Compound  Space group  System  experiment  Functional  Remark  Result
trigonal CoRu₂  P3̄m1  (0001) slab, thickness t = 12.6 Å  -  r2SCAN  doubtful  surface energy γ 2.53 J m⁻²
tetragonal Pd₃Pt  I4/mmm  (100) slab, thickness t = 7.8 Å  -  PBEsol  -  surface energy γ 1.99 J m⁻²
trigonal In₂Sn₇  P3̄1m  (101̄0) slab, thickness t = 14.8 Å  -  r2SCAN  -  surface energy γ 0.34 J m⁻²
monoclinic As₂Ga₆P₃Sb  Pm  neutral Ga-site vacancy (V_{Ga}) (site 3 of 6), calculated in a cell of 24 atoms  -  BEEF-vdW  -  calculated energy gap between occupied and unoccupied states 0.000 eV
monoclinic RuSi₂Ta₂  C2/m  As on the Si site (As_{Si}), 1 of 12 replaced  -  LDA  doubtful: it includes the strain energy of another functional's geometry  energy of substitution 1.06 eV
cubic Al₃V₂  P4₁32  -  -  r2SCAN  -  density of electronic states g(E) within roughly 0.4 eV on either side of the Fermi level 0.776 states/eV per atom
triclinic AgCa₂MgSr₂  P1̄  -  -  MS-B86bl  -  density of electronic states g(E) within roughly 0.4 eV on either side of the Fermi level 0.929 states/eV per atom
trigonal In₂Te  P3̄m1  (0001) slab, thickness t = 5.5 Å  -  r2SCAN+SOC  -  E_vac − E_VBM 4.44 eV
monoclinic iodine  C2  neutral lattice vacancy (V_{I}) (site 3 of 4), calculated in a cell of 24 atoms  -  LDA  doubtful: the moment doesn't fit the electron count, so bands are partly filled on this k-mesh  M_tot per cell 0.853 Bohr magnetons; highest spin moment of any atom 0.146 Bohr magnetons
Al2O3  Pbcn  Pd substituting for Al, 1 in 16  -  r2SCAN  -  M_tot per cell 1 Bohr magnetons; highest spin moment of any atom 0.582 Bohr magnetons
rhombohedral Ag₄CuSc  R3m  -  -  MS-PBEl  -  density of electronic states g(E) within roughly 0.4 eV on either side of the Fermi level 0.523 states/eV per atom
Sc5CuZn4  P4/mmm  -  -  optPBE-vdW  doubtful: it includes the strain energy of another functional's geometry  E_f -0.37 eV/atom
Hf2SSe3  Pmn21  sheet, 1 layer  -  mTASK  -  electron affinity (EA) 4.44 eV
Fe5Al2Si  Fmmm  Ga substituting for Si, 1 in 4  -  PBEsol  -  density of electronic states g(E) within roughly 0.4 eV on either side of the Fermi level 0.779 states/eV per atom; M_tot per cell 0.002 Bohr magnetons; highest spin moment of any atom 2.091 Bohr magnetons
A15 triniobium aluminide  Pm3̄n  Ag on the Al site (Ag_{Al}), 1 of 8 replaced  -  r2SCAN  -  density of electronic states g(E) within roughly 0.4 eV on either side of the Fermi level 1.155 states/eV per atom
tetragonal Co₂Ni₂Pd  I4/mmm  (110) slab, thickness t = 7.2 Å  -  r2SCAN  -  surface energy γ 2.09 J m⁻²
CdZn4SeTe4  Imm2  (100) surface, 6.4 Å film  -  r2SCAN+D3(BJ)  -  E_vac − E_VBM 5.53 eV
orthorhombic niobium-germanium  Cmcm  -  Nb3Ge (Pm-3n): volume = 17.25 Å³/atom (diffraction)  HSE12s  -  volume per atom 16.9 Å3/atom
trigonal PtS₂Se₄Sn₂  P3m1  neutral Se-site vacancy (V_{Se}) (site 4 of 4), 36-site supercell, all Δμ = 0 relative to the elemental phases  -  r2SCAN+rVV10  -  ΔE_f 1.60 eV
tetragonal BaBiCu  I4₁md  (110) slab, thickness t = 8.3 Å  -  HISS  -  electron affinity (EA) 3.00 eV
WNbCo3Al3  P4mm  -  -  WC  -  density of electronic states g(E) within roughly 0.4 eV on either side of the Fermi level 0.882 states/eV per atom
cubic BPd₆Y₂  Fm3̄m  Zn on the Pd site (Zn_{Pd}), 1 of 24 replaced  -  PET-OMat-S (machine-learned potential)  -  energy of substitution 1.47 eV
Hf₃S₉TeZr₂  -  Bi on the S site (Bi_{S}) (site 3 of 9) in a sheet, 1 of 18 replaced  -  PBEsol  doubtful  work function Φ 5.21 eV
tetragonal Pd₅Zn₄Zr  P4/mmm  -  -  HSEsol  -  calculated energy band gap 0.00 eV
hexagonal BiCaCu  P6₃mc  (101̄0) slab, thickness t = 8.0 Å  -  HSE06  doubtful  calculated lowest direct band-gap energy E_dir 0.408 eV
VFe4AlSi2  R-3m  -  -  PBEsol  doubtful: the gap is so narrow that the bands may be inverted  electron effective mass m* 1.87 m_0
monoclinic Cd₅S₂Se₄Zn  Cm  neutral S self-interstitial (Sᵢ), 36-site supercell, all Δμ = 0 relative to the elemental phases  -  r2SCAN+D3(BJ)-ATM  -  ΔE_f 0.97 eV
trigonal Au₃CuNi₂Sn₆  P3̄1m  Zn on the Au site (Zn_{Au}) (next to 2 Ni and 6 Sn), 1 of 9 replaced  -  PBEsol  -  density of electronic states g(E) within roughly 0.4 eV on either side of the Fermi level 0.399 states/eV per atom
hexagonal Ca₃CuIn₃Si₂  P6̄2m  -  -  LDA  -  calculated energy band gap 0.00 eV
orthorhombic GeNiTa  Pnma  (010) slab, thickness t = 7.5 Å  -  r2SCAN  -  surface energy γ 2.44 J m⁻²
orthorhombic AlRu₆Ti₅  Immm  -  -  r2SCAN+SOC  -  density of electronic states g(E) within roughly 0.4 eV on either side of the Fermi level 0.310 states/eV per atom
tetragonal zinc germanium arsenide  P4̄m2  In on the Ge site (In_{Ge}), 1 of 8 replaced  -  r2SCAN  doubtful  density of electronic states g(E) within roughly 0.4 eV on either side of the Fermi level 0.206 states/eV per atom